Computed values

wurtzite gallium(III) arsenide [P6$_{3}$mc]
functional: LDA
G$_{H}$: 45.39 GPa
isotropic Young's modulus in the Voigt–Reuss–Hill (VRH) scheme: 112.9 GPa
elastic stiffness constant C$_{11}$: 140.2 GPa
elastic stiffness constant C$_{12}$: 47.32 GPa
elastic stiffness constant C$_{13}$: 30.72 GPa
experiment: GaAs (F-43m): shear modulus = 46.6 GPa, Young's modulus = 117 GPa

TiO$_{2}$ (titania) [Fd$\bar{3}$m]
functional: r²SCAN
G$_{H}$: 79.20 GPa
isotropic Young's modulus in the Voigt–Reuss–Hill (VRH) scheme: 193.9 GPa
elastic stiffness constant C$_{11}$: 188.6 GPa
elastic stiffness constant C$_{12}$: 81.52 GPa
elastic stiffness constant C$_{44}$: 103.0 GPa
experiment: TiO2 (phase not stated): shear modulus = 111.5 GPa (ceramic, pore-free); TiO2 (rutile, P42/mnm): Young's modulus = 283 GPa (ceramic)

rock-salt silicon carbide [Fm$\bar{3}$m]
functional: SevenNet-l3i5 (machine-learned potential)
G$_{H}$: 187.8 GPa
isotropic Young's modulus in the Voigt–Reuss–Hill (VRH) scheme: 467.1 GPa
relative energy vs. the R3m polymorph: 745.8 meV atom⁻¹
Poisson's ratio ν$_{H}$ in the Hill approximation: 0.244
polycrystalline longitudinal elastic wave velocity v$_{l}$: 11.76 km s⁻¹
v$_{t}$ (polycrystal): 6.848 km s⁻¹
experiment: SiC (6H, P63mc): shear modulus = 194 GPa (ceramic, representative of fully dense polycrystal); SiC (phase not stated): longitudinal speed of sound = 12099 m/s (ceramic), transverse speed of sound = 7.27 km/s; SiC (phase not stated, 6-layer polytype): Poisson's ratio = 0.165 (ceramic, hot-pressed armor grade SiC-N, mixed 6H, 15R, 3C polytypes); SiC (α, P63mc): Young's modulus = 414 GPa (ceramic)

ZnSiO3 [R32]
functional: PBE
G$_{H}$: 79.13 GPa
isotropic Young's modulus in the Voigt–Reuss–Hill (VRH) scheme: 210.9 GPa
elastic stiffness constant C$_{11}$: 333.9 GPa
elastic stiffness constant C$_{12}$: 205.0 GPa
elastic stiffness constant C$_{13}$: 100.7 GPa

IrCoCuAl [F-43m]
functional: PET-OMat-S (machine-learned potential)
G$_{H}$: 65.54 GPa
isotropic Young's modulus in the Voigt–Reuss–Hill (VRH) scheme: 176.2 GPa
elastic stiffness constant C$_{11}$: 219.3 GPa
elastic stiffness constant C$_{12}$: 172.6 GPa
elastic stiffness constant C$_{44}$: 126.6 GPa
Poisson's ratio ν$_{H}$ in the Hill approximation: 0.344

Nb$_{2}$Ni$_{3}$Ag [R$\bar{3}$m]
functional: PET-OMat-S (machine-learned potential)
G$_{H}$: 68.17 GPa
isotropic Young's modulus in the Voigt–Reuss–Hill (VRH) scheme: 181.4 GPa
elastic stiffness constant C$_{11}$: 279.9 GPa
elastic stiffness constant C$_{12}$: 130.8 GPa
elastic stiffness constant C$_{13}$: 129.2 GPa
elastic stiffness constant C$_{33}$: 266.2 GPa

SrSi$_{2}$ (strontium disilicide) [P$\bar{3}$m1]
functional: MACE-MPA-0 (machine-learned potential)
G$_{H}$: 35.89 GPa
isotropic Young's modulus in the Voigt–Reuss–Hill (VRH) scheme: 91.01 GPa
elastic stiffness constant C$_{11}$: 118.5 GPa
elastic stiffness constant C$_{12}$: 42.20 GPa
elastic stiffness constant C$_{13}$: 45.35 GPa
elastic stiffness constant C$_{33}$: 89.63 GPa

Pb$_{2}$SeTe [R$\bar{3}$m], fixed Sn$_{2}$SeTe cell
functional: PBEsol
G$_{H}$: 32.92 GPa
isotropic Young's modulus in the Voigt–Reuss–Hill (VRH) scheme: 84.99 GPa
elastic stiffness constant C$_{11}$: 111.9 GPa
elastic stiffness constant C$_{12}$: 34.97 GPa
elastic stiffness constant C$_{13}$: 57.47 GPa

YInN$_{2}$ [R$\bar{3}$m]
functional: PET-MAD-S 1.6 (machine-learned potential)
G$_{H}$: 84.66 GPa
isotropic Young's modulus in the Voigt–Reuss–Hill (VRH) scheme: 220.4 GPa
elastic stiffness constant C$_{11}$: 334.8 GPa
elastic stiffness constant C$_{12}$: 121.2 GPa
elastic stiffness constant C$_{13}$: 105.9 GPa
elastic stiffness constant C$_{33}$: 330.1 GPa

Ba$_{3}$HfTi$_{2}$O$_{9}$ [Cmm2]
functional: PBEsol
G$_{H}$: 96.09 GPa
isotropic Young's modulus in the Voigt–Reuss–Hill (VRH) scheme: 237.1 GPa

YScAlN$_{3}$ [P3m1]
functional: PBEsol
G$_{H}$: 122.8 GPa
isotropic Young's modulus in the Voigt–Reuss–Hill (VRH) scheme: 306.5 GPa
elastic stiffness constant C$_{11}$: 372.0 GPa
elastic stiffness constant C$_{12}$: 131.2 GPa
elastic stiffness constant C$_{13}$: 97.93 GPa

PdNi$_{3}$Si$_{8}$ [Cmmm]
functional: SevenNet-0 (machine-learned potential)
G$_{H}$: 13.02 GPa
isotropic Young's modulus in the Voigt–Reuss–Hill (VRH) scheme: 37.88 GPa
Poisson's ratio ν$_{H}$ in the Hill approximation: 0.454
polycrystalline longitudinal elastic wave velocity v$_{l}$: 5.585 km s⁻¹
v$_{t}$ (polycrystal): 1.615 km s⁻¹
Debye temperature from elastic constants: 227.2 K

CuAu-ordered InGaSb$_{2}$ [P$\bar{4}$m2]
functional: AM05
remark: doubtful: the k-mesh, or the interpolation on it, may be too coarse
G$_{H}$: 23.16 GPa
isotropic Young's modulus in the Voigt–Reuss–Hill (VRH) scheme: 59.11 GPa
elastic stiffness constant C$_{11}$: 75.48 GPa
elastic stiffness constant C$_{12}$: 23.93 GPa
Poisson's ratio ν$_{H}$ in the Hill approximation: 0.276
Vickers hardness predicted by an empirical model: 3.497 GPa

KBiO$_{2}$ [R$\bar{3}$m]
functional: PBEsol
G$_{H}$: 39.79 GPa
isotropic Young's modulus in the Voigt–Reuss–Hill (VRH) scheme: 101.3 GPa
elastic stiffness constant C$_{11}$: 145.5 GPa
elastic stiffness constant C$_{12}$: 50.46 GPa
elastic stiffness constant C$_{13}$: 43.06 GPa

Ga$_{6}$AlAs$_{6}$Sb [Cm]
functional: PET-OMat-S (machine-learned potential)
G$_{H}$: 36.48 GPa
isotropic Young's modulus in the Voigt–Reuss–Hill (VRH) scheme: 90.13 GPa
Poisson's ratio ν$_{H}$ in the Hill approximation: 0.235
Vickers hardness predicted by an empirical model: 5.509 GPa
polycrystalline longitudinal elastic wave velocity v$_{l}$: 4.643 km s⁻¹
v$_{t}$ (polycrystal): 2.732 km s⁻¹

HfOS (hafnium oxysulfide) [P2$_{1}$3]
functional: PBEsol
G$_{H}$: 61.76 GPa
isotropic Young's modulus in the Voigt–Reuss–Hill (VRH) scheme: 163.5 GPa
elastic stiffness constant C$_{11}$: 232.6 GPa
elastic stiffness constant C$_{12}$: 115.1 GPa
elastic stiffness constant C$_{44}$: 63.87 GPa

face-centered cubic palladium
functional: PET-OMAD-S (machine-learned potential)
G$_{H}$: 32.33 GPa
isotropic Young's modulus in the Voigt–Reuss–Hill (VRH) scheme: 92.16 GPa
elastic stiffness constant C$_{11}$: 219.8 GPa
elastic stiffness constant C$_{12}$: 198.9 GPa
elastic stiffness constant C$_{44}$: 65.58 GPa
experiment: shear modulus = 43 GPa (polycrystal, 298 K, coarse-grained, ultrasonic), Young's modulus = 123 GPa (polycrystal, 293 K), C11 = 234.1 GPa (0 K, low-temperature limit), C12 = 176.04 GPa (fcc, single crystal, 300 K, adiabatic), C44 = 71.7 GPa (at room temperature, on a single crystal)

Hf$_{2}$MnNi [P4/mmm]
functional: MACE-MPA-0 (machine-learned potential)
G$_{H}$: 64.86 GPa
isotropic Young's modulus in the Voigt–Reuss–Hill (VRH) scheme: 167.3 GPa
elastic stiffness constant C$_{11}$: 250.9 GPa
elastic stiffness constant C$_{12}$: 85.11 GPa
elastic stiffness constant C$_{13}$: 87.50 GPa
elastic stiffness constant C$_{33}$: 184.9 GPa

B2AlAsSb2 [P3m1]
functional: PET-OMat-S (machine-learned potential)
G$_{H}$: 60.34 GPa
isotropic Young's modulus in the Voigt–Reuss–Hill (VRH) scheme: 145.6 GPa
elastic stiffness constant C$_{11}$: 165.8 GPa
elastic stiffness constant C$_{12}$: 43.56 GPa
elastic stiffness constant C$_{13}$: 30.63 GPa
elastic stiffness constant C$_{33}$: 203.9 GPa

WPtTe$_{4}$ [P$\bar{3}$m1]
functional: PET-OMat-S (machine-learned potential)
remark: doubtful: it relaxed to a cell whose proportions differ from the given one's by over 8%
G$_{H}$: 8.49 GPa
isotropic Young's modulus in the Voigt–Reuss–Hill (VRH) scheme: 22.29 GPa
elastic stiffness constant C$_{11}$: 73.71 GPa
elastic stiffness constant C$_{12}$: 36.72 GPa
elastic stiffness constant C$_{13}$: 14.39 GPa
elastic stiffness constant C$_{33}$: 8.70 GPa

CaGeMoO$_{6}$ [P312]
functional: PBE
G$_{H}$: 43.65 GPa
isotropic Young's modulus in the Voigt–Reuss–Hill (VRH) scheme: 114.8 GPa
elastic stiffness constant C$_{11}$: 226.4 GPa
elastic stiffness constant C$_{12}$: 122.1 GPa
elastic stiffness constant C$_{13}$: 53.04 GPa

In2GaAlO6 [Cm]
functional: MACE-MPA-0 (machine-learned potential)
G$_{H}$: 40.77 GPa
isotropic Young's modulus in the Voigt–Reuss–Hill (VRH) scheme: 107.8 GPa
Poisson's ratio ν$_{H}$ in the Hill approximation: 0.322
polycrystalline longitudinal elastic wave velocity v$_{l}$: 5.212 km s⁻¹
v$_{t}$ (polycrystal): 2.670 km s⁻¹
Debye temperature from elastic constants: 386.1 K

CsRbZrF$_{6}$ [P3m1]
functional: PET-MAD-S 1.6 (machine-learned potential)
G$_{H}$: 13.28 GPa
isotropic Young's modulus in the Voigt–Reuss–Hill (VRH) scheme: 34.28 GPa
elastic stiffness constant C$_{11}$: 46.50 GPa
elastic stiffness constant C$_{12}$: 21.31 GPa
elastic stiffness constant C$_{13}$: 17.59 GPa
elastic stiffness constant C$_{33}$: 41.24 GPa

Ag3NiAl4 [R3]
functional: PET-OMat-S (machine-learned potential)
G$_{H}$: 11.59 GPa
isotropic Young's modulus in the Voigt–Reuss–Hill (VRH) scheme: 33.50 GPa
elastic stiffness constant C$_{11}$: 119.8 GPa
elastic stiffness constant C$_{12}$: 105.6 GPa
elastic stiffness constant C$_{13}$: 78.90 GPa
elastic stiffness constant C$_{33}$: 150.6 GPa

TiVO$_{4}$ [Pc]
functional: PET-OMat-S (machine-learned potential)
G$_{H}$: 97.08 GPa
isotropic Young's modulus in the Voigt–Reuss–Hill (VRH) scheme: 246.3 GPa

TiSiC2 [P63mc]
functional: PET-OMat-S (machine-learned potential)
G$_{H}$: 79.77 GPa
isotropic Young's modulus in the Voigt–Reuss–Hill (VRH) scheme: 208.4 GPa
elastic stiffness constant C$_{11}$: 328.0 GPa
elastic stiffness constant C$_{12}$: 107.0 GPa
elastic stiffness constant C$_{13}$: 121.6 GPa
elastic stiffness constant C$_{33}$: 264.2 GPa

GeSi$_{3}$C$_{3}$Sn [P3m1]
functional: MACE-MPA-0 (machine-learned potential)
remark: doubtful: it relaxed to a cell whose proportions differ from the given one's by over 8%
G$_{H}$: 44.97 GPa
isotropic Young's modulus in the Voigt–Reuss–Hill (VRH) scheme: 119.6 GPa
elastic stiffness constant C$_{11}$: 181.7 GPa
elastic stiffness constant C$_{12}$: 64.56 GPa
elastic stiffness constant C$_{13}$: 97.48 GPa
elastic stiffness constant C$_{33}$: 178.8 GPa

ScCu$_{2}$InO$_{4}$ [C2/m]
functional: MACE-MPA-0 (machine-learned potential)
G$_{H}$: 34.54 GPa
isotropic Young's modulus in the Voigt–Reuss–Hill (VRH) scheme: 94.43 GPa
Poisson's ratio ν$_{H}$ in the Hill approximation: 0.367
polycrystalline longitudinal elastic wave velocity v$_{l}$: 5.573 km s⁻¹
v$_{t}$ (polycrystal): 2.554 km s⁻¹
Debye temperature from elastic constants: 357.6 K

RuZrMo$_{4}$N$_{6}$ [P3m1]
functional: MACE-MPA-0 (machine-learned potential)
G$_{H}$: 137.1 GPa
isotropic Young's modulus in the Voigt–Reuss–Hill (VRH) scheme: 358.9 GPa
elastic stiffness constant C$_{11}$: 450.8 GPa
elastic stiffness constant C$_{12}$: 200.3 GPa
elastic stiffness constant C$_{13}$: 226.3 GPa
elastic stiffness constant C$_{33}$: 658.5 GPa

rock-salt scandium antimonide
functional: MACE-MPA-0 (machine-learned potential)
G$_{H}$: 40.40 GPa
isotropic Young's modulus in the Voigt–Reuss–Hill (VRH) scheme: 100.6 GPa
elastic stiffness constant C$_{11}$: 151.0 GPa
elastic stiffness constant C$_{12}$: 23.43 GPa
elastic stiffness constant C$_{44}$: 29.51 GPa
Poisson's ratio ν$_{H}$ in the Hill approximation: 0.246

In$_{3}$GaP$_{4}$ [Amm2], fixed In$_{3}$GaAs$_{4}$ cell
functional: PBEsol
G$_{H}$: 31.43 GPa
isotropic Young's modulus in the Voigt–Reuss–Hill (VRH) scheme: 73.62 GPa
Poisson's ratio ν$_{H}$ in the Hill approximation: 0.171
polycrystalline longitudinal elastic wave velocity v$_{l}$: 4.359 km s⁻¹
v$_{t}$ (polycrystal): 2.746 km s⁻¹
Debye temperature from elastic constants: 300.7 K

β-gallium(II) sulfide [P6$_{3}$/mmc]
functional: PBE+D3(BJ)
G$_{H}$: 21.40 GPa
isotropic Young's modulus in the Voigt–Reuss–Hill (VRH) scheme: 53.38 GPa
elastic stiffness constant C$_{11}$: 109.8 GPa
elastic stiffness constant C$_{12}$: 29.63 GPa
elastic stiffness constant C$_{13}$: 10.75 GPa
experiment: C11 = 155 GPa (β, neutron scattering), C12 = 35.7 GPa (single crystal), C13 = 15 GPa (295 K, ultrasound)